[r2SCAN] K2PtAs (space group Cmcm): bulk modulus = 30 GPa
[r2SCAN] orthorhombic BCr2: calculated band gap = 0.00 eV; vs lab value: band gap 0 eV (a metal, no gap)
[r2SCAN] CuInS5Zn3(01-1) (space group P1, no. 1): surface energy = 0.41 J/m2
[r2SCAN] Sm (space group Fm-3m): density = 7.37 g/cm³, states at Fermi level = 1.24 per eV per atom; vs lab value: Sm (hexagonal): density 7536 kg/m³